Computed values

We ran vdW-DF3-opt2 on vysotskite (PdS) (P42/m) and found that its heat of formation is -0.43 eV/atom. Experiment gives it a formation enthalpy of -75 kJ/mol.
When copper zinc silicon sulfide (#31) is calculated with BLYP, the heat of formation is -0.58 eV/atom.
We ran rVV10 on cesium cadmium indium telluride (CsCdInTe3) (#15) and found that its heat of formation is -0.62 eV/atom.
When C40 NbSi2 (P6222) is calculated with BEEF-vdW, with its ensemble's spread, the heat of formation is -0.54 eV/atom. Experimentally, it has a formation enthalpy of -138.2 kJ/mol.
We ran revPBE+D3 on Bi2Ga4O9 (Pbam) and found that its heat of formation is -1.62 eV/atom.
We ran rev-vdW-DF2 on antifluorite potassium monoxide and found that its heat of formation is -1.18 eV/atom. Experiment gives it a formation enthalpy of -86.4 kcal/mol (anti-fluorite, 298 K).
We ran r2SCAN+rVV10 on Zn3As2 (P42/nmc) and found that its heat of formation is -0.20 eV/atom. Experiment gives it a formation enthalpy of -136 kJ/mol.
We ran DFT (PBE) on BeI2 (I41/acd) (remark: it relaxed far from the starting structure) and found that its heat of formation is -0.58 eV/atom. Experiment gives BeI2 (phase not stated) a formation enthalpy of -192.5 kJ/mol (298.15 K).
When argyrodite-type Ag7AsS6 is calculated with revPBE, the heat of formation is -0.05 eV/atom. Experimentally, Ag7AsS6 (P213) has a formation enthalpy of -201.9 kJ/mol (powder, 298 K, EMF with solid electrolyte).
When SrCu2O2 (I41/amd) is calculated with r2SCAN0, the heat of formation is -1.58 eV/atom.
We ran vdW-DF-cx on VCl3 (R-3) and found that its heat of formation is -1.41 eV/atom. Experimentally, VCl3 (R-3) has a formation enthalpy of -137 kcal/mol (BiI3 type).
We ran revPBE+D3 on zinc indium sulfide (Zn3In2S6) (#156) and found that its heat of formation is -0.66 eV/atom.
We ran DFT (PBE) on 1T-zirconium diselenide (#164) and found that its heat of formation is -1.36 eV/atom.
When antimony selenoiodide (#62) is calculated with DFT (PBEsol), the heat of formation is -0.32 eV/atom. When SbSeI (Pnma) is measured, the formation enthalpy is -22.3 kcal/mol (vapour pressure measurement).
When the W-Al compound WAl4 (#8) is calculated with r2SCANh, the heat of formation is -0.18 eV/atom.
When α-KHF2 (I4/mcm) is calculated with HSE06 hybrid DFT, the heat of formation is -2.35 eV/atom. Experiment gives KHF2 (I4/mcm) a formation enthalpy of -920 kJ/mol, or -2.38 eV/atom (298 K).